First-principles data

At the AM05 level, RuSi (F-43m) shows a V/N of 18.2 Å³/atom.
At the LDA level, cubic ScN (+3% isotropic strain within the (111) plane) shows a V/N of 11.3 Å³/atom. In the lab, unstrained ScN (Fm-3m) shows a volume of 10.94 Å³/atom (diffraction).
At the PBEsol level, Nd2NiO4 (I4/mmm) (+2% biaxial strain in the (110) plane) shows a V/N of 12.8 Å³/atom. Experimentally, unstrained Nd2NiO4 (I4/mmm) has a volume of 12.96 Å³/atom (diffraction).
At the PET-OMAD-S (machine-learned potential) level, BaSr2TiCrO8 (R3m) shows a V/N of 14.9 Å³/atom.
According to r2SCAN, L21-TiNi2Al has a V/N of 12.5 Å³/atom.
According to MEAM (force field), Co5Pd3 (Pm) has a V/N of 12.6 Å³/atom.
At the PET-OMat-S (machine-learned potential) level, WCrO6 (P21) shows a V/N of 13.5 Å³/atom.
At the revPBE level, Ta (Im-3m) shows a V/N of 18.5 Å³/atom. Experiment gives it a volume of 18.06 Å³/atom (diffraction).